DFT results

- CdSnO2 in Pm, No. 6: HSE06@PBE computed smallest direct gap 2.584 eV
- ordered MoSe1.5Te0.5 in P3m1, No. 156, uniaxially strained by -1.5% along [11-20]: HSE06@PBE computed smallest direct gap 1.768 eV [measured: MoSe1.5Te0.5 (alloy, P63/mmc): optical gap = 1.42 eV (1 layer, photoluminescence peak)]